Tl2CdF4 in I4/mmm by r²SCAN+rVV10 → net moment 0.00 μB per atom
CeGdNi4 in F-43m, #216 by r2SCAN → net moment 1.28 μB per atom
AgPb2ReO6 in P-1, #2 by r2SCAN → computed band gap 2.38 eV
Ca2CrRuO6 in P2_1/c, #14 by r2SCAN → energy of formation -2.43 eV per atom
cinnabar (HgS) in P3221 by HSE06 → computed band gap 2.21 eV [measured: band gap 2.0 eV]
Ta3V3IrAu in R3, #146 by r2SCAN → volume 15.7 Å³ per atom
He2NiO2 in R-3m, #166 by r²SCAN+rVV10 → computed least direct gap 1.80 eV
CdTiTeO6 in P6322 by r2SCAN → computed band gap 2.82 eV
UAlSi in P6/mmm, #191 by PET-OMat, harmonic, on a structure that the potential relaxed and DFT didn't → lowest optical phonon at Γ (negative if imaginary) by a learned potential 101 cm⁻¹, highest phonon at Γ without the LO shift by a learned potential 456 cm⁻¹, lowest phonon among the waves that double the cell (negative if imaginary) by a learned potential 43 cm⁻¹, most imaginary phonon (negative, or 0 if there is none) by a learned potential 0 cm⁻¹, top of the phonon spectrum by a learned potential 469 cm⁻¹, mean phonon frequency by a learned potential 206 cm⁻¹
zinc-blende ZnS in F-43m, #216 by PBEsol → net moment 0.00 μB per atom
K2Be5P4 in Cm, #8 by r2SCAN → density 1.84 g/cm³, energy above competing phases 102 meV/atom, cohesive energy 3.52 eV/atom
TaNi3Al2 in Cmmm, #65 by r2SCAN → net moment 0.00 μB per atom
AgMnO4 in I-42m, #121 by HSE06 → computed band gap 0.97 eV
CuBeAs in F-43m, #216 by r2SCAN → density 5.74 g/cm³, energy above competing phases 182 meV/atom, cohesive energy 3.50 eV/atom
RbGdF4 in P4/mmm, #123 by HSE06 → computed least direct gap 8.49 eV
B6S in R-3m, #166 by r2SCAN → density 2.59 g/cm³, energy above competing phases 35 meV/atom, cohesive energy 5.98 eV/atom
B2H5Cl in P2_1/m, #11 by r²SCAN+D4 → lattice energy 32.4 kJ/mol
KLi(N3)2 in C2/m, #12 by r2SCAN → density 1.84 g/cm³, energy above competing phases 72 meV/atom, cohesive energy 4.03 eV/atom
Nb2V2C3 in R-3m, #166 by r2SCAN → net moment 0.00 μB per atom
YNi2B2 in I4/mmm by r2SCAN → net moment 0.14 μB per atom
UB8 in R-3m, #166 by PBE → volume 8.0 Å³ per atom
Ruddlesden-Popper Ba2ZrO4 in I4/mmm, #139 by r²SCAN+rVV10 → density 6.08 g/cm³, energy above competing phases -8 meV/atom, cohesive energy 6.57 eV/atom
Na2S3 in Cmc2_1, #36 by r²SCAN+rVV10 → net moment 0.00 μB per atom
PmMgZn4 in F-43m, #216 by r2SCAN (remark: 4f levels left out) → computed band gap 0.00 eV